Calculated properties

## SrCa2SSe2 in Immm
PBEsol results
K_0: 52 GPa

## MgCu2Ga in P4/mmm
SOGGA results
Debye temperature from elastic wave velocities: 341.1 K

## WNi2 in Cmcm
HSE06 results
remark: without LO-TO splitting
highest optical phonon frequency at Γ: 275 cm⁻¹

## Sr3NF3 in P21/m
MS1 results
remark: doubtful
harmonic mean of the directional hole effective masses: 4.982 m_0

## CsCuC2 in P4/mmm
PBEsol results
remark: without LO-TO splitting
highest optical phonon frequency at Γ: 1953 cm⁻¹
experiment: CsCuC2 (P42/mmc): highest zone-centre phonon 1945 cm⁻¹ (powder, Raman)

## Ag2SnGeCl6 in R3
r2SCAN results
average volume per atom: 29.0 Å³ per atom

## CdNbIr2 in P4/mmm
PBEsol results
lowest zone-center optical phonon frequency (negative if imaginary): 79.19 cm⁻¹

## Mo3Ag in Immm
EAM (force field) results
remark: doubtful: it relaxed to a cell whose proportions differ from the given one's by over 8%; without LO-TO splitting
highest optical phonon frequency at Γ: 254 cm⁻¹

## TiSi2C3 in I-4m2, -0.75% uniaxial strain along [001]
PBEsol results
theoretical energy band gap: 0.75 eV

## beta-cristobalite SiO2 in I-42d, (110) biaxial strain, ε = +1.5%
HSE06 results
theoretical energy band gap: 7.46 eV
experiment: unstrained SiO2 (phase not stated): band gap 9.0 eV (indirect)

## Lu3ScC2F4 in Cm
WC results
remark: doubtful: it includes the strain energy of another functional's geometry
enthalpy of formation: -2.48 eV per atom

## Cr3Si-type Mo3Al
LDA results
density of states within about 0.4 eV of the Fermi energy: 0.416 states/eV per atom
maximum phonon frequency at Γ (simulation cell): 358.8 cm⁻¹

## GaSe in P63/mmc, at the lattice parameters of GaS
rVV10 results
lowest zone-center optical phonon frequency (negative if imaginary): 32.62 cm⁻¹

## Sr2PtAuZn2Si4 in C222
vdW-DF results
theoretical energy band gap: 0.00 eV

## Y3PbC in Pm-3m
PBEsol results
Poisson's ratio (Hill): 0.199
polycrystalline P-wave velocity: 4.910 km/s
isotropic aggregate V_S: 3.011 km/s
Debye temperature from elastic wave velocities: 348.4 K

## cubic SrCl2, uniaxial [110] strain of -2.4%
rev-vdW-DF2 results
lowest zone-center optical phonon frequency (negative if imaginary): 136.4 cm⁻¹

## NbCu in P63/mmc
PBEsol results
lowest zone-center optical phonon frequency (negative if imaginary): 139.8 cm⁻¹

## Ag3PS4 in Pmn21, (001) biaxial strain, ε = +1.5%
r²SCAN+D3(BJ)-ATM results
average volume per atom: 21.2 Å³ per atom
experiment: unstrained Ag3PS4 (Pmn21): volume 21.32 Å³/atom (diffraction)

## K5BrI4 in I4/mmm
PBEsol results
harmonic mean of the directional hole effective masses: 1.163 m_0
Hill-averaged shear modulus G_H: 6.43 GPa
VRH-averaged elastic modulus E: 16.47 GPa
elastic stiffness coefficient c11: 20.74 GPa
elastic stiffness coefficient c12: 13.26 GPa

## C4F12P2 in P-1
rVV10 results
remark: doubtful
average electron effective mass: 3.81 m_0

## ZrIrCu in Cmcm
r2SCAN results
average volume per atom: 16.4 Å³ per atom

## Ta2WTi3 in Amm2
rVV10 results
remark: doubtful: it includes the strain energy of another functional's geometry
enthalpy of formation: 0.05 eV per atom

## Ti4Pd3PtGe4 in P-43m
r2SCAN results
crystallographic density D_x: 7.954 g/cm³
average nearest-neighbor distance ⟨d_NN⟩: 2.563 angstrom
unit-cell edge length a: 5.925 angstrom
average distance d_avg from Pt to the 8 nearest atoms: 2.573 angstrom
average distance d_avg from Pd to the 8 nearest atoms: 2.563 angstrom

## OsSi4P4 in P1, +3% axial strain along [010] at fixed cross-section
HSE06 results
theoretical E_g (direct): 2.647 eV

## VMo in P4/nmm, superlattice, 4/4 stacking
PBEsol results
resistivity ρ at 300 K: 11.2 micro-ohm cm

## Rh3Cu6InSn2 in C2/m
PBEsol results
K_0: 170 GPa

## NaLiMgSe2 in I-4m2
r2SCAN results
harmonic mean of the directional hole effective masses: 0.793 m_0

## Be2SeTe in I-42d
LDA results
average volume per atom: 18.8 Å³ per atom

## ZrPt2Ag in P4/mmm
r2SCAN results
basal-plane ρλ: 13.89 10⁻¹⁶ Ω m²
c-axis resistivity scaling figure of merit (ρ_0λ): 27.10 10⁻¹⁶ Ω m²

## MgHg3SeTe3 in R3m
PBEsol results
remark: without LO-TO splitting
highest optical phonon frequency at Γ: 278 cm⁻¹

## CdHg3Te4 in R3m
r2SCAN results
remark: doubtful
average lattice thermal conductivity at 300 K: 1.022 W m-1 K-1
κ_L,c(300 K): 0.796 W m-1 K-1
average lattice thermal conductivity of the isotopically pure crystal at 300 K: 1.026 W m-1 K-1

## rhombohedral ZnIn2S4 in R3m, +1% biaxial strain in the (0001) plane
HSE06+D3 results
theoretical energy band gap: 1.24 eV
experiment: unstrained ZnIn2S4 (R3m): band gap 2.99 eV (single crystal, 91 K, optical absorption)